In the lab, unstrained HgCr2S4 (Fd-3m) shows a saturation moment per atom of 0.8571 μB (2 K, SQUID magnetometry). DFT (PBEsol) predicts that spinel HgCr2S4 (ε = +1.5% along [001], all other strain components zero) has a net magnetization of 0.85 μB/atom.

DFT (PBE) gives TiWO5 in Pmn21 (+1% biaxial strain in the (010) plane) an E(ε) − E(0) of 3.008 meV/atom and an average in-plane normal stress (+ tensile, − compressive) of 3.539 GPa.